Simulation summary

Calculations on substitutional Ga on the Ni site in rhombohedral NiO [No. 166] (1 out of 14) with PBE yield an a-axis lattice constant of 2.980 Å, a cell parameter along the c axis of 7.262 Å, an average distance from the dopant site to its 6 nearest neighbors of 2.034 Å and a lattice volume change on a per-atom basis of 1.243 %.
Calculations on PtNiSiGe [P21] with r²SCAN yield a calculated band-gap energy of 0.00 eV.
With PBE0@PBE, we obtain for tetragonal HfZrGe2O8 [No. 82] a calculated max. energy gap near E_F of 6.648 eV and a calculated highest occupied to lowest unoccupied eigenvalue gap of 6.648 eV.
With PBE+D3(BJ), we obtain for a sheet of TaWS4 [Cm] (3 layers) a DOS within ~0.2 eV of E_F of 0.411 states/eV per atom.
With PBEsol, we obtain for orthorhombic In2Ga2As3P [No. 42] a volume per atom of 24.6 Å³ per atom.
Calculations on monoclinic Hf3ZrTi2N6 [No. 12] with SevenNet-0 (machine-learned potential) yield a bulk modulus of 290 GPa.
With PBEsol, we obtain for a (110)-cut slab of TaNbC2 (thickness ≈ 11 Å, indexed as {100} in the underlying cubic cell) a WF of 3.70 eV.
With PBE+D3, we obtain for a 2D sheet of 4H-SnS2 (2L) an IP of 6.76 eV. In the lab, SnS2 (P-3m1) shows an ionisation energy of 6.44 eV (single crystal, 300 K, slight surface contamination, possible band bending, XPS).
With PBE+D3(BJ), we obtain for a 2D sheet of hexagonal TaSe2 [No. 194] (3L) a WF of 5.41 eV. Experiment gives TaSe2 (P63/mmc) a work function of 5.5 eV (film, 4 layers, in-situ ultraviolet photoemission).
With PET-MAD-S 1.6 (machine-learned potential), we obtain for monoclinic In3Ga2P3As2 [No. 8] (remark: without LO-TO splitting) an ω_max(Γ) of 347 cm-1.
With r²SCAN, we obtain for monoclinic Nb6O3SiC2 [No. 5] a volume per atom of 12.2 Å³ per atom.
With HSE06, we obtain for a trigonal ScAlN2(11-20) slab [No. 156] (slab thickness = 8.3 Å) a calculated band-gap energy of 3.14 eV.